First-principles data

Crystal & Symmetry & Case & Theory & Remark & Result & experiment \\
\hline
rock-salt SrSe & Fm-3m & at 4 GPa & WC & - & calculated minimum direct band gap 2.446 eV & SrSe (NaCl structure, Fm-3m) at ambient pressure: smallest direct gap 4.47 eV (2 K, at X) \\
AlB2-type TiB$_{2}$ & - & - & PBE & - & D(E) averaged from about 0.2 eV below to about 0.2 eV above E$_{F}$ 0.135 states/eV per atom; unscreened plasma frequency along c 3.364 eV; ρ × λ (directional average) 23.21 10⁻¹⁶ Ω m²; (ρλ)_ab 21.22 10⁻¹⁶ Ω m²; c-axis resistivity–mean free path product 28.55 10⁻¹⁶ Ω m² & - \\
β-LiAl & Fd-3m & -1% uniaxial strain along [110] & r²SCAN & - & total EPC strength λ 0.219; average distance an electron travels between collisions at 300 K 15.39 nm & - \\
AlTi$_{2}$C MAX phase & P6$_{3}$/mmc & +2% biaxial strain in (0001), no Poisson relaxation & PBEsol & - & 300 K lattice-scattering resistivity in the basal plane 9.355 μΩ·cm; c-axis resistivity due to electron-phonon scattering at 300 K 37.67 μΩ·cm; total EPC strength λ 0.159; average distance an electron travels between collisions at 300 K 14.80 nm & unstrained AlTi2C (P63/mmc): resistivity 22.6 μΩ cm (298 K, electrical conductivity), resistivity 22.7 μΩ cm (ceramic) \\
wurtzite BeO & - & at 3 gigapascals & PET-OMAD-S (machine-learned potential) & - & incompressibility 223 GPa & BeO (P63mc) at ambient pressure: bulk modulus 220.1 GPa (adiabatic) \\
CaGe$_{2}$ & I4/mmm & - & PBEsol & doubtful: the cell is unstable against strain in DFT & elastic stiffness coefficient c$_{11}$ 53.49 GPa; elastic stiffness coefficient c$_{12}$ 30.19 GPa; elastic stiffness coefficient c$_{13}$ 10.42 GPa; elastic stiffness coefficient c$_{33}$ 169.8 GPa; elastic stiffness coefficient c$_{44}$ -21.50 GPa & - \\
RuAl & P6$_{3}$/mmc & - & PBEsol & - & ρ × λ (directional average) 7.586 10⁻¹⁶ Ω m²; (ρλ)_ab 11.56 10⁻¹⁶ Ω m²; c-axis resistivity–mean free path product 4.496 10⁻¹⁶ Ω m²; Poisson's ratio from the Hill-averaged bulk and shear moduli 0.278; longitudinal wave speed c$_{L}$ in a polycrystal 6.734 km/s; v$_{t}$ (polycrystal) 3.735 km/s & RuAl (Pm-3m): Poisson's ratio 0.28 (polycrystal, experimental column of Table 8) \\
beta-HgS & F$\bar{4}$3m & - & PBEsol & - & incompressibility 60 GPa & HgS (cinnabar, P3121): bulk modulus 19.4 GPa (powder, compressibility data) \\